* Co-Ag-Cu compound CoAgCu2 (space group R3m, rhombohedral), (11-20) facet, 3.9 Å thick: DFT (PBEsol) electronic density of states near the Fermi level (within about 0.2 eV) 0.609 states/eV per atom, spin polarization ratio near the Fermi energy -53.58 %, maximum spin magnetic moment on a single atom 1.876 μB
* Li2Ba2PSb (11-20) (space group P-6m2, hexagonal), 7.0 Å thick: PET-OMat-S (machine-learned potential) surface energy γ 0.59 J/m²
* Sr-Rh-Ga compound SrRhGa3 (space group I4mm, tetragonal), neutral Ga vacancy (V_Ga) (5-fold site), 25 atoms per supercell, pure elements as reference: DFT (PBEsol) formation enthalpy 1.62 eV
* indium gallium phosphide (InGaP2) (space group Cm, monoclinic), (0 1 0) facet, 10.0 Å thick: DFT (r2SCAN) calculated lowest direct band-gap energy E_dir 1.611 eV; vs observed: bulk InGaP2 (alloy, F-43m): band gap 1.9 eV (295 K)